HgZn3SeTe3 [P3m1] by PET-OMat-S (machine-learned potential) -> formation energy per atom -0.41 eV per atom
GeTe2 [Fdd2], +1.5% biaxial strain parallel to (001) by r²SCAN -> strain energy per atom 1.783 meV atom⁻¹, mean biaxial stress (tension positive) 0.483 GPa
Mn3CrAl2B4 [Cm] by optB88-vdW+SOC -> magnetic moment 0.03 μB per atom
HgSO4 [Pmn2_1] by r²SCAN -> calculated electronic band gap 1.95 eV [observed: band gap 4.13 eV (298 K, UV-Vis-NIR transmittance)]